DFT results

compound  space group  system  expt.  functional  volume [Å³ per atom]
hcp La  P63/mmc  -1.2% uniaxial strain parallel to [11-20]  unstrained La (Fm-3m): volume 37.30 Å³/atom (diffraction)  BLYP  40.3